{"formula": "scheelite SrWO4", "sg": "I41/a", "experiment": "thermal conductivity 3.133 W/(m K) (in the basal plane, 303.15 K, laser flash diffusivity with DSC specific heat), thermal conductivity 2.948 W/(m K) (along c, 303.15 K, laser flash diffusivity with DSC specific heat)", "xc": "r²SCAN+U", "lattice thermal conductivity along the a axis at 300 K from the Boltzmann transport equation with r2SCAN+U [W/mK]": 3.14, "lattice contribution to the thermal conductivity along b at 300 K (Peierls–Boltzmann equation, r2SCAN with a Hubbard U correction) [W/mK]": 3.14, "c-axis lattice thermal conductivity at 300 K from the Boltzmann transport equation with r2SCAN+U [W/mK]": 3.00, "largest eigenvalue of κ_lat (r2SCAN+U, phonon BTE, T = 300 K) [W/mK]": 3.14, "mean free path at which the normalized cumulative κ_ph reaches 0.5 at 300 K in r²SCAN+U BTE calculations [nm]": 18.9, "κ_l,avg (300 K, isotopically pure, BTE, r²SCAN+U) [W/mK]": 3.11}
{"formula": "cubic MgRu₄Si₃", "sg": "Im3̄m, #229", "xc": "r2SCAN meta-GGA", "theoretical bandgap energy [eV]": 0.0}